First-principles data

formula	symmetry	case	method	remark	result	observed
orthorhombic AgCoW2	Pmm2, #25	at 4 GPa	r2SCAN	-	electronic DOS in a window of about ±0.2 eV centered on the Fermi energy 0.759 states/eV per atom; average Fermi velocity 3.434 10⁵ m/s	-
monoclinic Cu2SiSe3	Cc, #9	biaxial ε∥ = +4.5%, (100) plane	MS1	-	photon energy at which the absorption coefficient reaches 10 μm⁻¹ 1.190 eV; 589 nm reflectivity 31.15 %; refractive index at 589 nm 3.123; imaginary part of the refractive index at 589 nm 1.069; refractive index at 193 nm 2.243; imaginary part of the refractive index at 193 nm 1.881	-
cubic Ti7Te	Fm-3m, #225	at 3 GPa	r2SCAN	-	electronic DOS in a window of about ±0.2 eV centered on the Fermi energy 1.252 states/eV per atom	-
orthorhombic TiAg2Rb2Se4	C222, #21	-	PBEsol	-	photon energy at which the absorption coefficient reaches 10 μm⁻¹ 2.093 eV; 589 nm reflectivity 29.52 %; refractive index at 589 nm 3.301; imaginary part of the refractive index at 589 nm 0.487; refractive index at 193 nm 2.018; imaginary part of the refractive index at 193 nm 1.451	-
tetragonal CoCeSi	P4/nmm, #129	-	r²SCAN+rVV10	-	electronic DOS in a window of about ±0.2 eV centered on the Fermi energy 1.012 states/eV per atom; spin polarisation of the electronic states near the Fermi level 80.37 %; highest spin magnetic moment among all atomic sites 0.673 μB	-
monoclinic TaPtS2Se2	C2/m, #12	-	HSE06+D3(BJ)	doubtful: it includes the strain energy of another functional's geometry	ΔEf -0.63 eV atom⁻¹	-
monoclinic In3AuAg4	P2/m, #10	lattice parameters set to Ag4CuIn3 values	r2SCAN	-	calculated VBM–CBM gap 0.00 eV	-
monoclinic Y5S6	C2/m, #12	under +2.25% shear between [010] and [001]	r2SCAN	-	electronic DOS in a window of about ±0.4 eV centered on the Fermi energy 0.352 states/eV per atom; strain energy Es 1.748 meV atom⁻¹; shearing stress 1.099 GPa	-
trigonal ZrTi2S2Se4	P3m1, #156	-	r²SCAN+D3(BJ)	-	mass density 4.559 g/cc; mean nearest-neighbor separation 2.573 Å; lattice constant a 3.510 Å; mean distance between the zirconium site and the 6 closest atoms 2.567 Å	-
tetragonal In5PtHf	P4/mmm, #123	-	MS-B86bl	-	atomic volume 22.1 Å³ per atom	-
orthorhombic Co3RuSi8	Cmmm, #65	at 12 GPa	LDA	-	calculated VBM–CBM gap 0.00 eV	-
cubic GaYO3	Pm-3m, #221	lattice parameters set to LaGaO3 values	HSE06	-	calculated minimum direct band gap 4.871 eV; mh* (harmonic average over directions) 0.801 m_0	-
YBiO4	I41/amd	-1.6% biaxial strain in the (001) plane	r2SCAN	-	electron band mass 0.30 m_0	-
tetragonal potassium uranate	I4/mmm, #139	biaxial ε∥ = +3%, (100) plane	PBEsol	-	static dielectric constant κ 15.2	-
Ni2CuSn	Fm-3m	-	r²SCAN+rVV10	-	ΔEf -0.13 eV atom⁻¹	-
C40 titanium disilicide	-	biaxial ε∥ = -1%, (10-10) plane	PBEsol	-	atomic volume 13.6 Å³ per atom	unstrained TiSi2 (Fddd): volume 14.14 Å³/atom (diffraction)